Computed values

compound  space group  system  method  remark  result  experiment
indium aluminum gallium sulfide In3AlGa2S6  -  two-dimensional crystal  HSE06  doubtful  ionization potential 7.21 eV  -
Ru-Al compound RuAl2  I4/mmm  (110) surface, t_film = 8.9 Å  PBE  -  surface energy 1.72 J/m2  -
AlSb  F-43m  (110) surface, 17.4 Å film  SevenNet-l3i5+D3(BJ) (machine-learned potential)  -  surface energy 0.68 J/m2  -
In  Im-3m  (110) surface, 13.4 Å film  LDA  -  work function 4.11 eV  In (I4/mmm): work function 4.12 eV
ZrPI  P3m1  two-dimensional crystal, N = 2 layers  r2SCAN+rVV10  -  electron effective mass 0.59 m_e  -
CuAl3  P-3m1  Ge substituting for Al (next to 9 Al and 3 Cu), 1 in 27  PBEsol  -  lattice constant a 2.804 Å; lattice constant c 8.700 Å; mean distance from the doped site to its 12 nearest neighbours 2.781 Å; change in volume per atom 0.303 %  -
scandium indium nitride ScInN2  P3m1  neutral N vacancy (V(N)) (next to 3 In and 1 Sc), -2% biaxial (0001) strain, 36-atom supercell, elemental reference states  PBEsol  -  formation energy 1.86 eV  -
Pt2Cu2Te3S  I4/mmm  -  SevenNet-l3i5 (machine-learned potential)  -  bulk modulus 107 GPa  -
potassium gold antimonide K3Au3Sb2  R-3m  neutral K vacancy (V(K)) (14-fold site), 32-atom supercell, referenced to the pure elements  PBEsol  doubtful  formation energy 1.80 eV  -
HfTiSe2Te2  P3m1  As incorporated on the Se sublattice (As(Se)) (next to 3 Hf), with 25% arsenic  PBE  -  density of states within about 0.4 eV of the Fermi level 0.401 states/eV per atom  -
Cs2ZrI6  Fm-3m  (111) surface, 20.0 Å film  WC  doubtful: it includes the strain energy of another functional's geometry  surface energy 0.05 J/m2  -
Cd3F2Cl4  I4/mmm  -  PBEsol+D3(BJ)  -  electron effective mass 0.31 m_e  -
thallium copper zirconium nitride TlCuZrN2  P-4m2  neutral Zr self-interstitial (Zr(i)), 40-atom supercell, referenced to the pure elements  r2SCAN  -  formation energy -2.60 eV  -
tetragonal lanthanum dicarbide (110)  I4/mmm  t_film = 8.3 Å  optB88-vdW  -  density of states within about 0.2 eV of the Fermi level 0.323 states/eV per atom  -
NaCl-type thallium bromide (110)  -  t_film = 9.3 Å  PET-MAD-S 1.6 (machine-learned potential)  -  surface energy 0.15 J/m2  -
Sb2SSeTe  R3m  two-dimensional crystal, N = 2 layers  PBE+D3  -  calculated smallest direct gap 0.389 eV  -
GeBiSbTe4  R3m  neutral Te-on-Bi antisite (Te(Bi)), 28-atom supercell, referenced to the pure elements  LDA  doubtful: it includes the strain energy of another functional's geometry  formation energy 1.06 eV  -
Mg2Ga3AlO8  Cm  neutral Ga vacancy (4-fold site), 28-atom cell, from the pure elements  PBE+D3  doubtful: it includes the strain energy of another functional's geometry  formation energy 8.93 eV  -
Co-Ni-Cu compound CoNiCu  I4mm  (110) surface, t_film = 8.7 Å  PBEsol  -  magnetic moment 0.79 μB/atom  -
vacancy-ordered double perovskite Rb2WCl6 (111)  Fm-3m  t_film = 17.0 Å  PET-OMAD-S (machine-learned potential)  -  surface energy 0.08 J/m2  -
GaAlAsSb  P3m1  neutral Ga-on-Al antisite, 36-atom cell, from the pure elements  PBEsol  -  formation energy 0.21 eV  -
indium gallium aluminum sulfide In2GaAlS6  R3  neutral S vacancy (V(S)) (site 2 of 2), 30-atom supercell, referenced to the pure elements  PBE  doubtful: it includes the strain energy of another functional's geometry  formation energy 1.58 eV  -
ScBiSb2Te6  -  neutral Te vacancy (V(Te)) (site 4 of 6) in a sheet, supercell of 20 atoms  PBE  doubtful  electron affinity 4.51 eV  -
Ti  P6/mmm  (10-10) surface, 6.6 Å film  PBEsol  doubtful: it includes the strain energy of another functional's geometry  surface energy 2.64 J/m2  Ti (phase not stated): mean surface energy 1.7 J/m² (high temperature, printed temperature unit doubtful)
zirconium platinum germanide ZrPtGe2  Pmn2_1  -  PET-OMAD-S (machine-learned potential)  -  bulk modulus 122 GPa  -
Ir-Co-Ni compound Ir3Co8Ni3  P3m1  Fe incorporated on the Co sublattice (Fe(Co)) (site 2 of 8), with 12.5% iron  PBE  -  lattice constant a 2.606 Å; mean distance from the doped site to its 12 nearest neighbours 2.564 Å; change in volume per atom 0.555 %  -
WNbS2Se2  P3m1  Cr incorporated on the Nb sublattice (Cr(Nb)), substituted fraction x = 1/4  LDA  -  density of states within about 0.4 eV of the Fermi level 0.361 states/eV per atom; net spin moment of the cell 0.011 μB; largest spin moment on one atom 0.008 μB  -
Mg5Se2Te3 (100)  C2/m  t_film = 13.7 Å  PBE0@PBE  -  calculated band gap 2.64 eV  -
gallium lutetium oxide GaLu3O6  R3  -  MACE-MPA-0+D3(BJ) (machine-learned potential)  -  shear modulus (Hill average) 69.83 GPa; Young's modulus (Hill average) 183.3 GPa; elastic constant C11 289.5 GPa; elastic constant C12 148.3 GPa; elastic constant C13 105.6 GPa; elastic constant C33 205.2 GPa  -
Re4S3Se2Te3  Cm  -  r2SCAN+D3(BJ)-ATM  -  calculated band gap 0.00 eV  -
MgGeN2 (magnesium germanium nitride)  R-3m  neutral N vacancy (V(N)), 28-atom supercell, referenced to the pure elements  PBEsol  -  formation energy 3.62 eV  -
tetragonal tin monophosphide  -  -  PBEsol  -  lattice constant a 3.825 Å; lattice constant c 5.921 Å; density 5.737 g/cm³; mean distance to the nearest neighbour 2.617 Å; shortest distance between two atoms 2.617 Å  a = 3.831, c = 5.963 Å, density 5.68 g/cm³ (GeP type, tetragonal, high-pressure phase quenched to ambient, powder X-ray diffraction)